First-principles data

Formula; Symmetry; System; Functional; Remark; Result; expt.
Pb3CdS4; R-3m; -; PBEsol; doubtful; electron effective mass m* 0.24 m_0; -
palladium; Fm-3m; -; revPBE; doubtful; N(E) within ~0.4 eV of E_F 1.607 states/eV per atom; -
Mo3Si; Pm-3n; on the lattice of V3Si; LDA; -; N(E) within ~0.2 eV of E_F 0.425 states/eV per atom; -
Li2PdGa; F-43m; -; rev-vdW-DF2; -; "N(E) within ~0.2 eV of E_F 0.365 states/eV per atom; average electron speed at the Fermi level 8.495 10⁵ m/s"; -
rock-salt titanium mononitride; -; +1.6% uniaxial strain parallel to [111]; PBEsol; without LO-TO splitting; highest Γ-point phonon frequency 529 cm^-1; -
PbCdSe2; R-3m; -; TPSS; doubtful: it includes the strain energy of another functional's geometry; ΔH_f -0.54 eV per atom; -
c-boron nitride; -; +2% biaxial strain parallel to (001), zero out-of-plane strain; SevenNet-l3i5 (machine-learned potential); -; "strain energy per atom 13.03 meV atom⁻¹; avg. in-plane stress (+ = tension) 16.79 GPa"; -
AlRu; P63/mmc; -; PBEsol; -; ρ(300 K) 7.3 uOhm cm; AlRu (Pm-3m): resistivity 14.3 μΩ cm (polycrystal, 300 K, van der Pauw)
2H-silver gallium oxide; -; -; LDA; -; computed minimum direct energy gap 1.824 eV; AgGaO2 (β, cristobalite structure, Pna21): band gap 2.18 eV
body-centered cubic molybdenum; -; -; PBEsol; -; "N(E) within ~0.2 eV of E_F 0.621 states/eV per atom; average electron speed at the Fermi level 7.984 10⁵ m/s; direction-averaged Drude plasma frequency 8.844 eV; (ρλ)_avg over directions 5.858 10⁻¹⁶ Ω m²"; "plasma energy 7.46 eV (by Drude fit to optical constants); Mo (Im-3m): product of resistivity and mean free path 7.7 10⁻¹⁶ Ω m² (film, 295 K, by Fuchs' model, Fuchs-Sondheimer fit of resistivity against thickness)"
YScInN3; P3m1; -; PET-MAD-S 1.6 (machine-learned potential); without LO-TO splitting; highest Γ-point phonon frequency 612 cm^-1; -
MgHg2S3; I-4m2; -; r2SCAN; -; hole conductivity effective mass (directional harmonic mean) 0.295 m_0; -
NiAgCu2; I4/mmm; -; PBE; -; ΔH_f 0.12 eV per atom; -
B2 CoAl; Pm-3m; +0.75% biaxial strain in the (111) plane; BLYP; -; "N(E) within ~0.2 eV of E_F 0.492 states/eV per atom; average electron speed at the Fermi level 2.951 10⁵ m/s; direction-averaged Drude plasma frequency 3.917 eV; intraband plasma frequency ω_p (E ∥ ab) 3.908 eV; Drude plasma frequency for light polarized along c 3.936 eV; (ρλ)_avg over directions 17.15 10⁻¹⁶ Ω m²"; -
KLiSe; P4/nmm; -; GW (G₀W₀@PBE); -; computed VBM–CBM gap 4.26 eV; -
Ta; Im-3m; +1.5% biaxial strain in the (001) plane, other dimensions held; PBEsol; -; "nearest-neighbor distance averaged over all atoms 2.870 angstrom; minimum first-shell distance around Ta 2.870 angstrom; distance from tantalum to the furthest atom in its first coordination sphere 2.870 angstrom"; -
Heusler HfPd2Al; -; under 4 GPa; LDA; -; average volume per atom 15.3 Å3/atom; -
W3Ti2; I4/mmm; keeping the W3Mo2 lattice; PBEsol; -; ρ(300 K) 32.8 uOhm cm; -
Heusler LiPd2Ge; Fm-3m; -1% uniaxial strain parallel to [001]; PET-MAD-S 1.6 (machine-learned potential); -; "strain energy per atom -0.027 meV atom⁻¹; stress along the uniaxial loading direction (positive for tension) 0.085 GPa"; -
3R-cuprous aluminate; -; (0001) plane strained biaxially by -3%; PBEsol; -; "a 2.765 angstrom; cell length c 17.09 angstrom; calculated density 5.394 g/cm3; nearest-neighbor distance averaged over all atoms 1.864 angstrom; minimum first-shell distance around Al 1.878 angstrom; distance from aluminum to the furthest atom in its first coordination sphere 1.878 angstrom"; "unstrained CuAlO2 (delafossite, R-3m): a = 2.858, c = 16.958 Å; unstrained CuAlO2 (rhombohedral, R-3m): density 5.104 g/cm³ (X-ray)"
CaCu5-type LaCu5; P6/mmm; -; AM05; -; average volume per atom 15.0 Å3/atom; -
hexagonal lanthana; P-3m1; -2.4% uniaxial strain parallel to [0001]; PBEsol; -; average volume per atom 15.8 Å3/atom; unstrained La2O3 (Ia-3): volume 18.62 Å³/atom (diffraction)
2H-tin(IV) sulfide; P-3m1; (0001) plane strained biaxially by -0.5%; PBE+D3(BJ); -; "Voigt–Reuss–Hill shear modulus 23.28 GPa; Hill Young's modulus E_H 57.63 GPa; elastic constant C11 130.2 GPa; elastic constant C12 34.31 GPa; elastic constant C13 13.88 GPa"; -
CaCAs2; R-3m; -; HSE06@PBE; -; computed VBM–CBM gap 1.11 eV; -